First-principles data

GdBO$_{3}$ (space group P2$_{1}$) / r2SCAN+rVV10 (remark: the magnetic order is undecided) / maximum local moment m$_{max}$: 6.86 μB / J$_{s}$: 1.40 T / energy by which FM order is favored over the best competing order: 0.0 meV per magnetic atom [observed: GdBO3 (C2/c): saturation moment per atom = 1.32 μB (powder, 2 K, magnetisation saturated in 9 T)]
Cs2PuF6 (space group P-3m1) / r²SCAN (remark: the magnetic order is undecided) / maximum local moment m$_{max}$: 3.51 μB / J$_{s}$: 0.25 T / energy by which FM order is favored over the best competing order: 0.0 meV per magnetic atom
Rb$_{5}$Mn$_{6}$F$_{17}$ (space group Cmmm) / r2SCAN+U / maximum local moment m$_{max}$: 4.25 μB / J$_{s}$: 0.00 T / energy by which FM order is favored over the best competing order: -27 meV per magnetic atom
Mn(OH)$_{4}$ (space group Pc) / r2SCAN+rVV10 / maximum local moment m$_{max}$: 2.42 μB / J$_{s}$: 0.00 T / energy by which FM order is favored over the best competing order: -14 meV per magnetic atom
Fe$_{4}$BP (space group P4/mcc) / r²SCAN / maximum local moment m$_{max}$: 2.49 μB / J$_{s}$: 1.80 T / magnitude of the spin polarization at the Fermi level: 35 % / energy by which FM order is favored over the best competing order: 72 meV per magnetic atom
MnCr$_{2}$O$_{2}$F$_{4}$ (space group P4$_{2}$/mnm) / r2SCAN+U+rVV10 / maximum local moment m$_{max}$: 4.12 μB / J$_{s}$: 0.00 T / energy by which FM order is favored over the best competing order: -19.8 meV per magnetic atom
DyMnC$_{2}$ (space group Amm2) / r²SCAN (remark: 4f moments left out) / maximum local moment m$_{max}$: 2.50 μB / J$_{s}$: 0.57 T / magnitude of the spin polarization at the Fermi level: 23 % / energy by which FM order is favored over the best competing order: 22 meV per magnetic atom
Co(OH)Cl (space group P6$_{3}$mc) / r2SCAN+rVV10 / maximum local moment m$_{max}$: 2.56 μB / J$_{s}$: 0.71 T / energy by which FM order is favored over the best competing order: 10 meV per magnetic atom
CsVP$_{2}$S$_{7}$ (space group C2) / r²SCAN / maximum local moment m$_{max}$: 1.70 μB / J$_{s}$: 0.00 T / energy by which FM order is favored over the best competing order: -3 meV per magnetic atom
BaCrF$_{4}$ (space group R-3) / r2SCAN+U / maximum local moment m$_{max}$: 3.06 μB / J$_{s}$: 0.44 T / energy by which FM order is favored over the best competing order: 15 meV per magnetic atom
Fe2TiO5 (space group Cmcm) / r2SCAN+U / maximum local moment m$_{max}$: 3.90 μB / J$_{s}$: 0.00 T / energy by which FM order is favored over the best competing order: -116 meV per magnetic atom
LiNi(SO$_{4}$)(OH) (space group P-1) / r2SCAN+U / maximum local moment m$_{max}$: 1.72 μB / J$_{s}$: 0.00 T / energy by which FM order is favored over the best competing order: -5 meV per magnetic atom
Cs$_{4}$Ag$_{3}$F$_{12}$ (space group Im-3) / PBE / maximum local moment m$_{max}$: 0.16 μB / J$_{s}$: 0.03 T / magnitude of the spin polarization at the Fermi level: 99 % / energy by which FM order is favored over the best competing order: 2 meV per magnetic atom
CoFeO(PO$_{4}$) (space group C2/c) / r2SCAN+U / maximum local moment m$_{max}$: 3.96 μB / J$_{s}$: 0.00 T / energy by which FM order is favored over the best competing order: -70 meV per magnetic atom
CdV2(P2O7)2 (space group P-1) / r2SCAN+U (remark: the magnetic order is undecided) / maximum local moment m$_{max}$: 1.53 μB / J$_{s}$: 0.19 T / energy by which FM order is favored over the best competing order: 0.0 meV per magnetic atom
FeI$_{3}$ (space group C2/m) / r2SCAN+rVV10 / maximum local moment m$_{max}$: 3.81 μB / J$_{s}$: 0.00 T / energy by which FM order is favored over the best competing order: -21.5 meV per magnetic atom
ZrFe$_{2}$Ir$_{4}$Pt (space group I4/mmm) / r²SCAN / maximum local moment m$_{max}$: 3.14 μB / J$_{s}$: 0.00 T / magnitude of the spin polarization at the Fermi level: 0.0 % / energy by which FM order is favored over the best competing order: -136 meV per magnetic atom
NaMnSb (space group P4/nmm) / HSE06 / maximum local moment m$_{max}$: 4.42 μB / J$_{s}$: 0.00 T / energy by which FM order is favored over the best competing order: -260 meV per magnetic atom [observed: ordered moment = 4.08 μB (powder, for Mn, 24 K, neutron diffraction)]
BaMnAsF (space group P4/nmm) / r2SCAN+rVV10 / maximum local moment m$_{max}$: 3.99 μB / J$_{s}$: 0.00 T / energy by which FM order is favored over the best competing order: -437 meV per magnetic atom [observed: ordered moment = 3.65 μB (tetragonal ZrCuSiAs-type, for Mn, 4 K, neutron powder diffraction)]
MnMo$_{2}$O$_{6}$ (space group Pnnm) / r2SCAN+U / maximum local moment m$_{max}$: 4.04 μB / J$_{s}$: 0.79 T / energy by which FM order is favored over the best competing order: 3 meV per magnetic atom
SnIrO$_{4}$ (space group I4$_{1}$md) / r²SCAN (remark: the magnetic order is undecided) / maximum local moment m$_{max}$: 0.46 μB / J$_{s}$: 0.17 T / magnitude of the spin polarization at the Fermi level: 59 % / energy by which FM order is favored over the best competing order: 2.4 meV per magnetic atom
MnOF$_{2}$ (space group Cmc2$_{1}$) / r2SCAN+rVV10 (remark: the magnetic order is undecided) / maximum local moment m$_{max}$: 2.36 μB / J$_{s}$: 0.82 T / energy by which FM order is favored over the best competing order: 0.0 meV per magnetic atom
RbMn$_{2}$SbTe (space group I4mm) / r2SCAN+rVV10 / maximum local moment m$_{max}$: 4.17 μB / J$_{s}$: 0.00 T / energy by which FM order is favored over the best competing order: -339 meV per magnetic atom
BaFe$_{2}$O$_{3}$ (space group Imm2) / r2SCAN+U / maximum local moment m$_{max}$: 3.29 μB / J$_{s}$: 0.00 T / energy by which FM order is favored over the best competing order: -61.8 meV per magnetic atom
Mg$_{2}$Cr$_{3}$MoO$_{8}$ (space group R-3m) / r²SCAN / maximum local moment m$_{max}$: 2.40 μB / J$_{s}$: 0.47 T / energy by which FM order is favored over the best competing order: -116.7 meV per magnetic atom
SrLaCrO$_{4}$ (space group I4mm) / r2SCAN+U / maximum local moment m$_{max}$: 2.33 μB / J$_{s}$: 0.00 T / energy by which FM order is favored over the best competing order: -86.3 meV per magnetic atom [observed: SrLaCrO4 (tetragonal K2NiF4-type layered perovskite, I4/mmm): ordered moment = 2.25 μB (single crystal, for Cr, 4 K, single-crystal neutron diffraction)]
MnV$_{2}$F$_{6}$ (space group P4$_{2}$/mnm) / PBE / maximum local moment m$_{max}$: 4.15 μB / J$_{s}$: 0.10 T / energy by which FM order is favored over the best competing order: -38 meV per magnetic atom
Tl$_{2}$OsBr$_{6}$ (space group I4/m) / r²SCAN / maximum local moment m$_{max}$: 1.23 μB / J$_{s}$: 0.00 T / energy by which FM order is favored over the best competing order: -54 meV per magnetic atom
RbCuMn$_{3}$S$_{4}$ (space group P2/m) / r²SCAN / maximum local moment m$_{max}$: 3.83 μB / J$_{s}$: 0.00 T / magnitude of the spin polarization at the Fermi level: 0.0 %
RbCuBr$_{3}$ (space group Pbcn) / r2SCAN+rVV10 / maximum local moment m$_{max}$: 0.49 μB / J$_{s}$: 0.00 T / energy by which FM order is favored over the best competing order: -10 meV per magnetic atom
GaCrV$_{2}$O$_{6}$ (space group P1) / r2SCAN+U / maximum local moment m$_{max}$: 2.41 μB / J$_{s}$: 0.00 T / energy by which FM order is favored over the best competing order: -14.4 meV per magnetic atom
TiVO$_{4}$ (space group Pmc2$_{1}$) / r2SCAN+U / maximum local moment m$_{max}$: 0.72 μB / J$_{s}$: 0.00 T / energy by which FM order is favored over the best competing order: -4 meV per magnetic atom